Simulation summary

[r2SCAN+rVV10] Ta6W5Mo (Immm): V/N = 16.6 A^3/atom
[r²SCAN] Ag₂NiSnS₄ (I-4): V/N = 22.1 A^3/atom
[PET-OMat-S (machine-learned potential)] VZnHgGa (I4/mmm): V/N = 16.3 A^3/atom
[r²SCAN] SrNiF₄ (Cmcm): V/N = 13.6 A^3/atom
[Stillinger-Weber (force field)] Zn6S2Te3Se (P1): V/N = 24.6 A^3/atom
[HSE06] YSi3 (Pm-3m): V/N = 17.5 A^3/atom
[r²SCAN] CrNi₅C₂N₂ (Cm), at 3 GPa: V/N = 8.6 A^3/atom
[PBEsol] Ca₂CoNi₃ (C2/m), +2.4% uniaxial strain along [010]: V/N = 14.8 A^3/atom
[PBEsol] Nb4MnCrB4 (P4/m): V/N = 11.1 A^3/atom
[PBEsol] RbRuO₃ (R-3m): V/N = 15.0 A^3/atom
[HSE06] PtTe2 (P-3m1), +2% biaxial strain in the (0001) plane: V/N = 25.4 A^3/atom [observed: unstrained PtTe2 (P-3m1): volume = 24.43 Å³/atom (diffraction)]
[PET-OMAD-S (machine-learned potential)] Hg₂Zn₅S₇ (R3m): V/N = 20.8 A^3/atom
[r²SCAN] Pd₅ZnBi (P4/mmm): V/N = 17.1 A^3/atom
[PBEsol] Na2AuCoO4 (Pm), -1% biaxial strain in the (100) plane: V/N = 13.7 A^3/atom
[r²SCAN] Cd₅ZnS₄TeSe (Pm): V/N = 26.4 A^3/atom
[HISS] NbMnAl (P6₃/mmc), spins alternating (11-20) planes: V/N = 16.6 A^3/atom
[PBEsol] UNi₅Si₃ (P4/mmm): V/N = 12.7 A^3/atom
[HSE06] In₃GeN (Pm-3m), at 12 GPa: V/N = 17.9 A^3/atom
[PET-OMat-S (machine-learned potential)] Zr₂IrSi₂ (Immm): V/N = 16.9 A^3/atom
[MACE-MPA-0 (machine-learned potential)] CsLaO₂ (R-3m): V/N = 21.8 A^3/atom
[LAK] TiO₂ (P6₃/mmc), at 2 GPa: V/N = 24.3 A^3/atom [observed: TiO2 (P42/mnm) at ambient pressure: volume = 10.39 Å³/atom (diffraction)]
[HSE06+D3(BJ)] C₂H₅N₇O₄ (P2₁/c): V/N = 9.6 A^3/atom [observed: volume = 9.37 Å³/atom (153 K, diffraction)]
[r²SCAN] Rb3BiAs6Se12 (P-3): V/N = 31.7 A^3/atom
[PET-OMAD-S (machine-learned potential)] Rh₄CuAl₃ (Pmmm): V/N = 12.9 A^3/atom
[LDA] TiSi2-type TiGe₂: V/N = 15.3 A^3/atom [observed: volume = 15.97 Å³/atom (diffraction)]
[r²SCAN] V2Pd3 (I4/mmm), -3% uniaxial strain along [110]: V/N = 14.1 A^3/atom
[PBEsol] In₄ZrTe₄ (P-1): V/N = 29.9 A^3/atom
[optPBE-vdW] CdSnAsSb (Cc), -1% uniaxial strain along [001]: V/N = 33.0 A^3/atom
[r²SCAN] V2B (I4/mcm), at 5 GPa: V/N = 10.2 A^3/atom
[PBEsol] ZrTa₃C₄ (C2/m), +1.6% uniaxial strain along [100]: V/N = 11.4 A^3/atom
[r²SCAN] W₂Mo₂CrC₅ (Pm), Amm2 order with 0% unlike pairs: V/N = 10.0 A^3/atom
[LDA] In₂STe₂ (P2/m): V/N = 26.5 A^3/atom